SevenNet-l3i5 (machine-learned potential) run on Hg2Mg4Se5Te (P3m1) finished: formation energy from the elements = -0.85 eV per atom
GGA-PBE run on O3TlY (R32) (remark: doubtful: it includes the strain energy of another functional's geometry) finished: formation energy from the elements = -2.02 eV per atom
r²SCAN run on ZrTaC2 (P4/mmm) finished: formation energy from the elements = -0.91 eV per atom
GGA-PBEsol run on CuO8SbSe2 (Pm) finished: formation energy from the elements = -0.68 eV per atom
r²SCAN run on Pt2Si (P63/mmc) (remark: doubtful: it includes the strain energy of another functional's geometry) finished: formation energy from the elements = -0.43 eV per atom [experimental value: Pt2Si (I4/mmm): formation enthalpy -213 kJ/mol (298 K)]
rSCAN run on PbCdSe2 (R3m) (remark: doubtful: it includes the strain energy of another functional's geometry) finished: formation energy from the elements = -0.55 eV per atom
MACE-MPA-0 (machine-learned potential) run on Sn2GeSi (P-4m2) finished: formation energy from the elements = 0.08 eV per atom
MACE-MPA-0 (machine-learned potential) run on PdSn4 (Ccce) finished: formation energy from the elements = -0.24 eV per atom [experimental value: formation enthalpy -135 kJ/mol]
MACE-MPA-0 (machine-learned potential) run on LiInO2 (P4/mmm), started as P4/mmm finished: formation energy from the elements = -1.45 eV per atom
r²SCAN run on Na2O6SnW (R-3) finished: formation energy from the elements = -2.17 eV per atom
GGA-PBEsol run on ordered AlSe0.5S0.5 (Pmn21) finished: formation energy from the elements = -0.70 eV per atom
PBEsol+D3(BJ) run on AgLaSeTe (P21/c) finished: formation energy from the elements = -1.23 eV per atom
GGA-PBEsol run on C5Hf2Nb2Ti (R3m) finished: formation energy from the elements = -0.85 eV per atom
GGA-PBEsol run on Pb4C3Ge (P-4m2) finished: formation energy from the elements = 1.25 eV per atom
GGA-PBE run on AsGa3PSb (Cm) finished: formation energy from the elements = -0.27 eV per atom
GGA-PBEsol run on PdPt2Ni9 (P4/mmm) (remark: doubtful: it includes the strain energy of another functional's geometry) finished: formation energy from the elements = 0.00 eV per atom
r²SCAN run on N3Nb2Ta (Immm) finished: formation energy from the elements = -1.11 eV per atom
GGA-PBEsol run on CN3Zr4 (Pm-3m) finished: formation energy from the elements = -1.74 eV per atom
SevenNet-0+D3(BJ) (machine-learned potential) run on ordered In0.5Ga0.5Se (R3m) finished: formation energy from the elements = -0.52 eV per atom
DFT-LDA run on HfPbPBr, sheet (remark: doubtful: it includes the strain energy of another functional's geometry) finished: formation energy from the elements = -0.71 eV per atom
MS2 run on BrCl2K3 (P-6m2) finished: formation energy from the elements = -2.00 eV per atom
r²SCAN run on MoRu2Si2Ti (Pmc21) (remark: doubtful: it includes the strain energy of another functional's geometry) finished: formation energy from the elements = -0.64 eV per atom
r²SCAN run on GeO3Ti (Amm2) finished: formation energy from the elements = -2.36 eV per atom
DFT-LDA run on Cd3Pb3S2Se4 (P4mm) (remark: doubtful: it includes the strain energy of another functional's geometry) finished: formation energy from the elements = -0.46 eV per atom
PBE+U run on Cs2RbNiF5 (P4/mbm) finished: formation energy from the elements = -2.58 eV per atom
r2SCAN+rVV10 run on MoSi4Ti2Zr (Pmm2) (remark: doubtful: it includes the strain energy of another functional's geometry) finished: formation energy from the elements = -0.42 eV per atom
PET-OMat-S (machine-learned potential) run on VCo6Ge3Si3 (P6mm) finished: formation energy from the elements = -0.32 eV per atom
GGA-PBEsol run on Fe2CoPt (Pmmm) finished: formation energy from the elements = -0.06 eV per atom
GGA-PBEsol run on Ag3AsLi3P (P3m1) finished: formation energy from the elements = -0.33 eV per atom
GGA-PBEsol run on CoLa2O4 (I4/mmm) finished: formation energy from the elements = -2.73 eV per atom
DFT-LDA run on B3InN4 (Pmm2) (remark: doubtful: it includes the strain energy of another functional's geometry) finished: formation energy from the elements = -0.51 eV per atom
DFT-LDA run on BiSe4Ta (Cmmm) (remark: doubtful: it includes the strain energy of another functional's geometry) finished: formation energy from the elements = -0.29 eV per atom